Ag3AuSe2 in R32 was studied in PBEsol (remark: without LO-TO splitting), where its maximum zone-center phonon frequency (no LO-TO splitting) equals 237 cm⁻¹.
Ir₂NiSc₃ in Cmmm was studied in PBEsol (remark: without LO-TO splitting), where its maximum zone-center phonon frequency (no LO-TO splitting) equals 288 cm⁻¹.
Cd₂GeN₄Sn in I4̄ was studied in B3LYP (remark: without LO-TO splitting), where its maximum zone-center phonon frequency (no LO-TO splitting) equals 714 cm⁻¹.
Within HSE06+D3, copper(I) dicyanamide in Cmcm ((001)-plane biaxial strain: +2%, cell clamped out of plane) (remark: without LO-TO splitting) is found to have a maximum zone-center phonon frequency (no LO-TO splitting) of 2491 cm⁻¹. When unstrained CuC2N3 (Cmcm) is measured, the highest zone-centre phonon is 2294 cm⁻¹ (powder, Raman and infrared spectroscopy).
Ag₃F₇Zr in Cm was studied in r²SCAN (remark: without LO-TO splitting), where its maximum zone-center phonon frequency (no LO-TO splitting) equals 546 cm⁻¹.
Within r²SCAN+rVV10, PtS₂Se₄Zr₂ in P3m1 (remark: without LO-TO splitting) is found to have a maximum zone-center phonon frequency (no LO-TO splitting) of 323 cm⁻¹.
MoS₂Se₆W₃ in P3m1 (+1.5% biaxial strain parallel to (0001)) was studied in r²SCAN+D3(BJ) (remark: without LO-TO splitting), where its maximum zone-center phonon frequency (no LO-TO splitting) equals 417 cm⁻¹.
Al₅CoY in P4/mmm (under uniaxial strain of +3% in the [100] direction, other dimensions fixed) was studied in r²SCAN (remark: without LO-TO splitting), where its maximum zone-center phonon frequency (no LO-TO splitting) equals 394 cm⁻¹.
Within r²SCAN, Bi₂CdGe in I4̄2d (using the CdPbBi₂ cell parameters) (remark: without LO-TO splitting) is found to have a maximum zone-center phonon frequency (no LO-TO splitting) of 154 cm⁻¹.
Within HSE06, Mg2YPd2 in I4/mmm (remark: without LO-TO splitting) is found to have a maximum zone-center phonon frequency (no LO-TO splitting) of 336 cm⁻¹.
CdRhPdZn in F-43m was studied in HSE06 (remark: without LO-TO splitting), where its maximum zone-center phonon frequency (no LO-TO splitting) equals 195 cm⁻¹.
InNiRuSc in F4̄3m was studied in LDA (remark: without LO-TO splitting), where its maximum zone-center phonon frequency (no LO-TO splitting) equals 241 cm⁻¹.
LaRuSn in P4/nmm was studied in PET-OMat-S (machine-learned potential) (remark: without LO-TO splitting), where its maximum zone-center phonon frequency (no LO-TO splitting) equals 186 cm⁻¹.
Within r²SCAN, C₃NbSiW in P3m1 (-1.6% biaxial strain parallel to (101̄0)) (remark: without LO-TO splitting) is found to have a maximum zone-center phonon frequency (no LO-TO splitting) of 784 cm⁻¹.
Within PBEsol, Ti4Te3Se in C2 (on the lattice of Hf4Te3Se) (remark: without LO-TO splitting) is found to have a maximum zone-center phonon frequency (no LO-TO splitting) of 227 cm⁻¹.
Within PBEsol, Cd7S6Se in R3m (remark: without LO-TO splitting) is found to have a maximum zone-center phonon frequency (no LO-TO splitting) of 294 cm⁻¹.
Within PET-OMat-S (machine-learned potential), AlMoNi₂ in P4/mmm (remark: without LO-TO splitting) is found to have a maximum zone-center phonon frequency (no LO-TO splitting) of 323 cm⁻¹.
Within PET-OMat-S (machine-learned potential), Ni6GeAs in P4/mmm (remark: without LO-TO splitting) is found to have a maximum zone-center phonon frequency (no LO-TO splitting) of 279 cm⁻¹.
Al₅CoNi in Cm was studied in MACE-MPA-0 (machine-learned potential) (remark: without LO-TO splitting), where its maximum zone-center phonon frequency (no LO-TO splitting) equals 383 cm⁻¹.
Within PBEsol, W2CoCu in Pmm2 (remark: without LO-TO splitting) is found to have a maximum zone-center phonon frequency (no LO-TO splitting) of 254 cm⁻¹.
Within r²SCAN, Al₃MnRh₂ in P4/mmm ((001)-plane biaxial strain: +1.5%, cell clamped out of plane) (remark: without LO-TO splitting) is found to have a maximum zone-center phonon frequency (no LO-TO splitting) of 383 cm⁻¹.
Cu3SbS4 in P-43m (-1.2% uniaxial strain along [111]) was studied in PET-OMat-S (machine-learned potential) (remark: without LO-TO splitting), where its maximum zone-center phonon frequency (no LO-TO splitting) equals 292 cm⁻¹. In experiments on Cu3SbS4 (I-42m), the highest zone-centre phonon is 344 cm⁻¹ (film, Raman).
LiNi₇ in Fm3̄m was studied in PBEsol (remark: without LO-TO splitting), where its maximum zone-center phonon frequency (no LO-TO splitting) equals 492 cm⁻¹.
MgPb₂S₂Se in I4/mmm was studied in PBEsol (remark: without LO-TO splitting), where its maximum zone-center phonon frequency (no LO-TO splitting) equals 266 cm⁻¹.